Calculations on HfZrN2 [R-3m] (-1.5% biaxial strain in the (0001) plane) with PET-OMAD-S (machine-learned potential) yield an E_strain of 6.150 meV per atom and an avg. in-plane stress (+ = tension) of -5.711 GPa.
Calculations on MgCd2HgTe4 [Pm, No. 6] with GGA-PBEsol yield a hole effective mass (harmonic mean over directions) of 0.161 m_e.
With MACE-MPA-0 (machine-learned potential), we obtain for CdHg5Te6 [P31m, No. 157] an incompressibility of 34 GPa.
Calculations on FeZn3Ni3Ge [P4mm, No. 99] (in the unit cell of FeCo3Ni3Ge) with GGA-PBEsol yield a N(E) within ~0.2 eV of E_F of 0.716 states/eV per atom, an electron spin polarization in an energy window around E_F of -31.05 % and a max. atomic spin moment m_s of 2.039 μB.
With GGA-PBEsol, we obtain for TaWMo2N2 [P21/m, No. 11] (+3% strain along [100], no Poisson relaxation) a calculated E_gap of 0.00 eV.
With PET-MAD-S 1.6 (machine-learned potential), we obtain for CuGaAsCl [I212121] an average volume per atom of 22.0 Å3/atom.
With GGA-PBE, we obtain for gamma-Si3N4 (remark: doubtful: it includes the strain energy of another functional's geometry) a heat of formation of -0.95 eV atom⁻¹. Experimentally, Si3N4 (Fd-3m) has a formation enthalpy of -776 kJ/mol (powder, oxide melt drop solution calorimetry).
Calculations on Sr3WO6 [R-3, No. 148] (in the unit cell of Ca3WO6) with GGA-PBEsol yield a CBM effective mass of 1.20 m_e.
With PET-MAD-S 1.6 (machine-learned potential), we obtain for 3R-CuInO2 (-1.6% (10-10) biaxial strain) an E_strain of 6.020 meV per atom and an avg. in-plane stress (+ = tension) of -4.482 GPa.
With MACE-MPA-0 (machine-learned potential), we obtain for 4H-GeC [P63mc, No. 186] (ε_biax = +2% in the (0001) plane, all other strains zero) a lowest Γ-point phonon frequency excluding acoustic modes (imaginary reported as negative) of 109.5 cm-1.
With GGA-PBEsol, we obtain for alpha-HGaO2 [Pnma] (+1.5% uniaxial strain along [010], other dimensions held) a CBM effective mass of 0.29 m_e.
With MACE-MPA-0 (machine-learned potential), we obtain for ordered WGe0.5Si1.5 [Amm2, No. 38] (-2.25% (001) biaxial strain) an E_strain of 27.84 meV per atom and an avg. in-plane stress (+ = tension) of -14.81 GPa.
With PET-OMAD-S (machine-learned potential), we obtain for HfTa2Si6 [C222, No. 21] an isotropic shear modulus μ (Hill approximation) of 116.1 GPa, an E_VRH of 281.7 GPa, a Hill-averaged Poisson ratio of 0.214, an aggregate compressional wave velocity V_P of 5.999 km s⁻¹, an isotropic aggregate V_S of 3.620 km s⁻¹ and a Debye temperature Θ_D from the average sound velocity of 485.7 K.
Calculations on Li8HfO6 [R-3] (+2.4% biaxial strain in the (0001) plane) with HSE06@PBE yield a calculated E_g (direct) of 7.050 eV.
Calculations on Ti2NBr [Pmm2] with MACE-MPA-0 (machine-learned potential) yield a heat of formation of -0.81 eV atom⁻¹.
Calculations on a freestanding sheet of ordered Ta0.75Nb0.25S2 (+3% in-plane biaxial strain) with r²SCAN yield a workfunction of 6.14 eV.
With MACE-MPA-0 (machine-learned potential), we obtain for Co2IrAg [Pmm2, No. 25] (remark: without LO-TO splitting) a maximum zone-center phonon frequency (no LO-TO splitting) of 209 cm-1.
Calculations on NaLaZr2O6 [P4/mmm, No. 123] with LAK yield a calculated E_gap of 3.81 eV.
With GGA-PBE, we obtain for FeCoSi [P-3m1, No. 164] (ε_biax = +2.4% in the (0001) plane, all other strains zero) (remark: doubtful) a N(E) within ~0.2 eV of E_F of 0.434 states/eV per atom, an electron spin polarization in an energy window around E_F of 20.43 % and an E_strain of 18.72 meV per atom.
With PET-OMAD-S (machine-learned potential), we obtain for Ca2Mg3Si [R-3m, No. 166] a heat of formation of -0.15 eV atom⁻¹.
Calculations on Pt3Cu5 [P2/m] with revTPSS yield a N(E) within ~0.2 eV of E_F of 0.541 states/eV per atom.
Calculations on CrN [I4/mmm, No. 139] (+2% [001] uniaxial strain) with GGA-PBEsol yield an average volume per atom of 8.6 Å3/atom. Measurements on unstrained CrN (Fm-3m) find a volume of 8.92 Å³/atom (diffraction).
Calculations on Hf2TaS5Se [Cm, No. 8] (+1.5% (001) biaxial strain) with PBE+D3(BJ) yield an a of 13.41 angstrom, a b of 3.562 angstrom, a unit cell dimension c of 8.387 angstrom, a crystallographic density D_x of 6.715 g cm⁻³, a nearest-neighbor distance averaged over all atoms of 2.509 angstrom and a d_min(Ta–first shell) of 2.460 angstrom.
Calculations on ordered Sc0.5In0.5N [R-3m, No. 166] (-1.6% (0001) biaxial strain) with GGA-PBEsol yield a lowest Γ-point phonon frequency excluding acoustic modes (imaginary reported as negative) of 138.2 cm-1, a mean electronic dielectric constant ε_∞ of 8.959 and a directionally averaged long-wavelength refractive index of 2.993.